Sr₂Ta₂O₇ (strontium pyrotantalate) in Cmc2₁, #36 was studied in M06-SX, where its computed lowest direct bandgap equals 4.994 eV. When Sr2Ta2O7 (Cmcm) is measured, the band gap is 4.6 eV (powder).

Within HSE, Ga₃N₇PSc₅ in P3m1, #156 (same cell size and shape as Ga₃Al₅N₇P) is found to have a computed lowest direct bandgap of 0.919 eV.

Within HSEsol, BiMg₂O₆Sc in R3, #146 is found to have a computed lowest direct bandgap of 3.897 eV and a hole effective mass mh* harmonically averaged over directions of 2.171 m_0.

AuLi₂S₂Se₂Ta in Fmm2, #42 was studied in OFR2, where its computed lowest direct bandgap equals 1.156 eV.

Within LDA, CdMgS₂ in P3m1, #156 (biaxially strained by +1% in the (101̄0) plane) is found to have a computed lowest direct bandgap of 1.785 eV.

C₁₆H₁₂N₈Se₂ in P1̄, #2 was studied in HSE06+D3, where its computed lowest direct bandgap equals 2.872 eV.

ramsdellite-type titanium dioxide (-1.5% [010] uniaxial strain) was studied in HSE, where its computed lowest direct bandgap equals 4.344 eV, its hole effective mass mh* harmonically averaged over directions equals 1.597 m_0, its E_strain equals 3.012 meV/atom and its tension-positive uniaxial stress equals -5.707 GPa. As measured, unstrained TiO2 (anatase, I41/amd) has a smallest direct gap of 3.98 eV (experiment quoted from earlier work) and a hole mass of 0.8 m_e.

Ag₄AuCuNb₂Te₈ in I4̄m2, #119 (pressure: 4.5 GPa) was studied in revPBE0, where its computed lowest direct bandgap equals 2.470 eV.

InO₇Ti₂Y in Imma, #74 was studied in HSEsol, where its computed lowest direct bandgap equals 2.981 eV.

Within HSE, MgPb₂S₄Zn in Pmm2, #25 (same cell size and shape as Pb₂MgSnS₄) is found to have a computed lowest direct bandgap of 1.613 eV.

HgS₂TeZn₂ in I4̄m2, #119 was studied in HSE, where its computed lowest direct bandgap equals 1.410 eV.

Al₅As₃InP₃ in P3m1, #156 (pressure: 6 GPa) was studied in r²SCAN, where its computed lowest direct bandgap equals 1.867 eV.